Sb2Te3 [P-3m1] | B3LYP (remark: doubtful: the step to a band edge, which was taken from another method's bands, may not hold here) | calculated band gap: 1.1 eV [experiment: Sb2Te3 (phase not stated): band gap 0.3 eV (approximate value, p-type)]
BiAsSe [C2/m] | HSE06+D3(BJ) | calculated band gap: 0.0 eV
BeCN2 [I-4m2], +3% biaxial strain in the (001) plane | hybrid DFT (HSE06) | calculated band gap: 5.2 eV
K2PdS2 [Cmc21] | DFT (r2SCAN) | calculated band gap: 1.4 eV
Pb₃S₂Se [Cmcm, orthorhombic] | OFR2 | calculated band gap: 1.1 eV
K₃FrBr₄ [Cmmm, orthorhombic] | B1WC | calculated band gap: 5.3 eV
ScCoC2 [Amm2], on the lattice of YCoC2 | DFT (LDA) | calculated band gap: 0.0 eV
AgRbBr₂ [R3̄m, rhombohedral] | TM | calculated band gap: 2.3 eV
AlMn₃Cr₂ [P4/mmm, tetragonal], -1.5% biaxial strain in the (001) plane | hybrid DFT (HSE06) | calculated band gap: 0.0 eV
Ru₂SrO₆ [P3̄1m, trigonal], +1.6% biaxial strain in the (10-10) plane | PBEsol+DMFT | calculated band gap: 0.0 eV [experiment: unstrained Ru2SrO6 (P-31m): band gap 0.4 eV (single crystal, 10 K, Ru L3 RIXS)]
TiMoN [Pmn21] | HISS | calculated band gap: 0.0 eV
RuWCN [I41md] | hybrid DFT (HSE06) | calculated band gap: 0.0 eV
spinel Mg₂GeO₄, +2% biaxial strain in the (001) plane | DD-r2SCANH | calculated band gap: 6.8 eV [experiment: Mg2GeO4 (spinel, Fd-3m): optical gap 5.1 eV (film, spectroscopic ellipsometry)]
Zn₄CaSe₄Te [Imm2, orthorhombic] | rVV10 | calculated band gap: 0.8 eV
ZnMgGeS₄ [I4̄, tetragonal], -1.2% uniaxial strain along [110] | DD-r2SCANH | calculated band gap: 4.2 eV
MnVK₂F₆ [Fm3̄m, cubic] | DFT (r2SCAN) | calculated band gap: 1.8 eV
In₂NaI₃ [Immm, orthorhombic], -3% biaxial strain in the (010) plane | mBJ | calculated band gap: 2.0 eV
PtSn₂S₄Se₂ [C2/m, monoclinic], +1% biaxial strain in the (100) plane, other dimensions held | GW (G0W0 from HSE06) | calculated band gap: 1.5 eV
Al₂Ti₆N [P3̄m1, trigonal] | hybrid DFT (HSE06) | calculated band gap: 0.0 eV
AgBaP [P6̄m2, hexagonal] | WC | calculated band gap: 0.0 eV
YCaTeSe [Cm, monoclinic] | DFT-PBEsol | calculated band gap: 0.0 eV
LaCo2Ga2 [I4/mmm] | DFT-PBEsol | calculated band gap: 0.0 eV
ordered Sc₀.₇₅In₀.₂₅N [Pmmm, orthorhombic], +1.2% biaxial strain in the (010) plane | HSE12 | calculated band gap: 2.1 eV
Ni₂CoFe [P4/mmm, tetragonal], -2% biaxial strain in the (001) plane | HISS (remark: doubtful: it relaxed to a cell whose proportions differ from the given one's by over 8%) | calculated band gap: 0.0 eV